TaN in P63/mmc
functional: r²SCAN
a-axis length: 2.948 Å
cell parameter along the c axis: 5.633 Å
calculated density: 15.28 g/cm³
avg. NN distance rNN: 2.209 Å
mean separation ⟨d⟩ between tantalum and its 6 closest neighbors: 2.209 Å
experiment: a = 3.048, c = 4.918 Å (diffraction); TaN (hexagonal, P-62m): density 14.1 g/cm³ (directly measured, not X-ray density)